DFT-PBE predicts that tetragonal Al3PAs2 [I-4m2] (+2.4% uniaxial strain parallel to [001]) has a volume of 22.8 Å³ per atom.
GFN1-xTB (tight binding) gives hexagonal W2MoNbS8 [P-6m2] a volume of 17.0 Å³ per atom.
DFT-PBEsol predicts that cubic Li2O [Fm-3m] (+3.6% biaxial strain parallel to (001)) has a volume of 8.5 Å³ per atom. Experiment gives unstrained Li2O (Fm-3m) a volume of 8.19 Å³/atom (diffraction).
MACE-MPA-0 (machine-learned potential) gives rhombohedral Ni4AgCuSn2 [R-3m] (+1.5% biaxial strain parallel to (10-10)) a volume of 14.2 Å³ per atom.
DFT-PBEsol predicts that trigonal ordered Na0.5Li2.5P [P3m1] has a volume of 15.9 Å³ per atom.
PBE+D3(BJ) predicts that hexagonal BeSiN2 [P-6m2] has a volume of 9.4 Å³ per atom. As measured, BeSiN2 (Pna21) has a volume of 8.36 Å³/atom (diffraction).
DFT-PBEsol predicts that monoclinic Tl2Ga2SbBi3 [Pm] has a volume of 27.8 Å³ per atom.
PBE+D3(BJ) gives Sn4S5Se3 [P3m1] (-3% biaxial strain in the (0001) plane) a volume of 22.7 Å³ per atom.
PET-OMAD-S (machine-learned potential) gives monoclinic WGeSi [C2/m] a volume of 14.1 Å³ per atom.
DFT-r2SCAN predicts that rhombohedral ScGaAl2O6 [R3] has a volume of 9.5 Å³ per atom.
DFT-PBEsol gives tetragonal Cu [I4/mmm] a volume of 11.5 Å³ per atom. When Cu (Fm-3m) is measured, the volume is 11.81 Å³/atom (diffraction).
MACE-MPA-0 (machine-learned potential) gives PbTi2SnO6 [P4/mmm] (at 3 GPa) a volume of 12.2 Å³ per atom.
Stillinger-Weber (force field) gives HgZnSe2 [R3m] (+1.6% biaxial strain in the (11-20) plane) a volume of 25.7 Å³ per atom.
CHGNet 0.3.0 (machine-learned potential) predicts that monoclinic ordered In0.25Ga0.75As0.75Sb0.25 [Cm] (+1.5% uniaxial strain parallel to [001]) has a volume of 26.7 Å³ per atom.
DFT-PBE predicts that hexagonal Ti [P6/mmm] (-0.5% uniaxial strain parallel to [11-20]) has a volume of 17.1 Å³ per atom. Measurements on unstrained Ti (P63/mmc) find a volume of 17.64 Å³/atom (diffraction).
Stillinger-Weber (force field) gives monoclinic ordered ZnSe0.5S0.25Te0.25 [Pm] (-1.5% biaxial strain parallel to (010)) a volume of 23.2 Å³ per atom.
GFN1-xTB (tight binding) predicts that GeC [P63/mmc] (remark: doubtful: it relaxed to a cell whose proportions differ from the given one's by over 8%) has a volume of 20.7 Å³ per atom.
DFT (LDA) predicts that Se [C2/m] (at 3 GPa) has a volume of 21.4 Å³ per atom. Experiment gives Se (P21/c) at ambient pressure a volume of 30.13 Å³/atom (diffraction).
DFT-PBEsol gives hexagonal InAlO3 [P6_3/mmc] a volume of 10.9 Å³ per atom.
EAM (force field) predicts that orthorhombic Fe2CoNi [Pmmm] (-2% biaxial strain parallel to (001)) has a volume of 11.1 Å³ per atom.
PET-OMAD-S (machine-learned potential) predicts that tetragonal InAl2 [I4/mmm] (under 4 GPa pressure) has a volume of 18.3 Å³ per atom.
PBE+U predicts that KNiSiO4 [P63] has a volume of 15.4 Å³ per atom.
optB88-vdW predicts that rhombohedral Hg7S4Se3 [R3m] has a volume of 28.5 Å³ per atom.
DFT-PBEsol predicts that hexagonal RuSi [P6_3/mmc] (initial structure: NiAs type) has a volume of 14.0 Å³ per atom.
PBE+D3 gives trigonal Te [P3_121] (-2.4% biaxial strain parallel to (0001)) a volume of 32.7 Å³ per atom. Experimentally, unstrained Te (P3121) has a volume of 34.00 Å³/atom (diffraction).
DFT-PBE predicts that hexagonal Hf3P2S3 [P-62m] (-0.5% biaxial strain parallel to (0001)) has a volume of 19.4 Å³ per atom.
MACE-MPA-0 (machine-learned potential) predicts that rhombohedral RuNiSi4 [R-3m] (under 7.5 GPa pressure) has a volume of 13.8 Å³ per atom.
GFN1-xTB (tight binding) gives monoclinic ordered Ga1.5Al0.5O3 [Cm] (-1% biaxial strain parallel to (001)) a volume of 10.9 Å³ per atom.
PET-MAD-S 1.6 (machine-learned potential) predicts that orthorhombic AuAlSn2O6 [Pmm2] (under 5 GPa pressure) has a volume of 12.3 Å³ per atom.
PET-OMAD-S (machine-learned potential) gives tetragonal Sr2NbTiO6 [P4/mmm] (-2% uniaxial strain parallel to [001]) a volume of 12.3 Å³ per atom.
DFT-PBEsol predicts that tetragonal ordered Ba0.5Sr0.5ZrO3 [P4/mmm] (+2.4% biaxial strain parallel to (001)) has a volume of 15.0 Å³ per atom.
DFT-PBEsol gives monoclinic YScGa4N6 [Cm] (-1.6% biaxial strain parallel to (100)) a volume of 12.5 Å³ per atom.